Computed values

Q: What does PBE+D3(BJ) give for the GaAlO3 (11-20) surface (R3c, no. 161) (4.9 Å thick film)?
A: The ionization potential (IP) is 6.79 eV.

Q: What does HSE06@PBE give for the (100) surface of InGaAlAs3 (Imm2) (6.2 Å film)?
A: The ionization potential (IP) is 5.34 eV.

Q: What does WC give for the InGaAlP3 (11-20) surface (P3m1, no. 156) (7.9 Å thick film)?
A: The ionization potential (IP) is 5.47 eV.

Q: What does HSE06@PBE give for the Ga3AlP3As (010) surface (Cm, no. 8) (5.9 Å thick film)?
A: The ionization potential (IP) is 5.82 eV.

Q: What does r2SCAN give for the NaMoO2 (11-20) surface (R-3m, no. 166) (5.7 Å thick film)?
A: The ionization potential (IP) is 1.94 eV.

Q: What does SCAN give for the rock-salt barium monoselenide (110) surface (11.6 Å thick film)?
A: The ionization potential (IP) is 3.91 eV.
As measured, BaSe (cubic, Fm-3m) has an ionisation energy of 4.7 eV (298 K, photoelectric threshold).

Task: estimate the rSCAN result for a sheet of GeSb2Se2Te2 (R3m) (2 layers) (remark: doubtful).
Answer: ionization potential (IP) 5.80 eV

Q: What does PBE give for the (11-20) surface of InBNP (R3m) (6.8 Å film)?
A: The ionization potential (IP) is 4.92 eV.

Q: What does HSE06@PBE give for a two-dimensional crystal of WSeTe (P-3m1, no. 164) (1 monolayer) (remark: doubtful)?
A: The ionization potential (IP) is 5.46 eV.

Q: What does HSE06@PBE give for the MgZnO2 (10-10) surface (R-3m, no. 166) (5.3 Å thick film)?
A: The ionization potential (IP) is 6.23 eV.

Q: What does r2SCANh give for the monoclinic InGaO3 (100) surface (6.4 Å thick film)?
A: The ionization potential (IP) is 7.65 eV.

Q: What does PBE give for a two-dimensional crystal of r-boron nitride (number of layers: 3) (remark: doubtful)?
A: The ionization potential (IP) is 5.60 eV.

Task: estimate the PBEsol result for the GeSc2Se2Te2 (010) surface (Imm2, no. 44) (8.5 Å thick film).
Answer: ionization potential (IP) 4.78 eV

Task: estimate the PBE0@PBE result for a two-dimensional crystal of indium(II) selenide (R3m, no. 160) (number of layers: 3).
Answer: ionization potential (IP) 6.13 eV

Q: What does PBEsol give for the CdMnZnTe3 (010) surface (Imm2, no. 44) (8.8 Å thick film)?
A: The ionization potential (IP) is 4.73 eV.

Task: estimate the r2SCAN+rVV10 result for the o-hafnium(IV) oxide (100) surface (Pca21, no. 29) (5.2 Å thick film).
Answer: ionization potential (IP) 7.72 eV

Q: What does HSE06 give for the (100) surface of In4GaPAs4 (I-4m2) (8.4 Å film)?
A: The ionization potential (IP) is 5.32 eV.

Q: What does PBEsol give for the tin(IV) oxide (0001) surface (P3121, no. 152) (12.8 Å thick film)?
A: The ionization potential (IP) is 7.41 eV.
As measured, SnO2 (rutile, P42/mnm) has an ionisation energy of 8.5 eV.

Task: estimate the LDA result for the (001) surface of SnOS (P213) (8.6 Å film).
Answer: ionization potential (IP) 6.13 eV

Task: estimate the r2SCAN+rVV10 result for the TiGe2O6 (001) surface (C2, no. 5) (17.6 Å thick film).
Answer: ionization potential (IP) 8.53 eV

Q: What does vdW-DF-cx give for a two-dimensional crystal of W2MoS6 (Cm, no. 8) (number of layers: 3) (remark: doubtful)?
A: The ionization potential (IP) is 5.36 eV.

Task: estimate the HSE06@PBE result for a two-dimensional crystal of In2GaAlSe6 (Cm, no. 8) (number of layers: 2) (remark: doubtful).
Answer: ionization potential (IP) 5.79 eV

Q: What does LDA give for a two-dimensional crystal of 1T-platinum disulphide (number of layers: 3)?
A: The ionization potential (IP) is 5.74 eV.

Task: estimate the PBE+D3(BJ) result for a two-dimensional crystal of Sn3S4Se2 (C2/m, no. 12) (1 monolayer).
Answer: ionization potential (IP) 6.15 eV

Q: What does r2SCAN+rVV10 give for a (11-20) film of LiGaS2 (about 8 Å thick (on the ordered crystal's own axes), with O for the outermost S)?
A: The ionization potential (IP) is 6.02 eV.

Q: What does PBE give for the Zn2SSe (010) surface (Pmc21, no. 26) (20.5 Å thick film)?
A: The ionization potential (IP) is 5.71 eV.

Q: What does PBEsol give for the In5PAs4 (11-20) surface (R3m, no. 160) (6.4 Å thick film)?
A: The ionization potential (IP) is 4.96 eV.

Task: estimate the BLYP+D3 result for a two-dimensional crystal of SnSSe (P3m1, no. 156) (number of layers: 2).
Answer: ionization potential (IP) 6.17 eV

Q: What does r2SCAN+rVV10 give for a two-dimensional crystal of tin(II) oxide (Pmn21, no. 31) (number of layers: 2)?
A: The ionization potential (IP) is 5.46 eV.
Experimentally, SnO (P4/nmm) has an ionisation energy of 4.65 eV (film, p-type, measured in air, photoelectron spectroscopy in air).

Q: What does PBE give for the InGaPAs (11-20) surface (R3m, no. 160) (10.3 Å thick film)?
A: The ionization potential (IP) is 5.02 eV.

Task: estimate the HSE06@PBE result for the (10-10) surface of wurtzite SiGe (P63mc) (10.2 Å film, hydrogen-capped).
Answer: ionization potential (IP) 4.78 eV

Task: estimate the PBE+D3(BJ) result for the Ga5As3Sb2 (010) surface (Cm, no. 8) (8.4 Å thick film).
Answer: ionization potential (IP) 4.70 eV